First-principles data

C20H12F2N4O4 (C2/c, monoclinic), +1.5% biaxial strain in the (100) plane by rVV10 → lattice constant a 10.08 Å, lattice constant b 9.741 Å, lattice constant c 17.43 Å, density 1.617 g/cm³, mean distance to the nearest neighbour 1.186 Å, shortest distance from N to its first shell of neighbours 1.337 Å; vs measured: C20H12F2N4O4 (C2/c): a = 10.8, b = 9.616, c = 17.421 Å (single crystal, 293 K, single-crystal diffraction, on the paper's own axes)